K2Na2Eu4Ta2O13 (C2/c): theory against experiment

Volume
- calculated, r2SCAN: 14.87 Å³/atom
- lab: 14.89 Å³/atom (294 K, diffraction)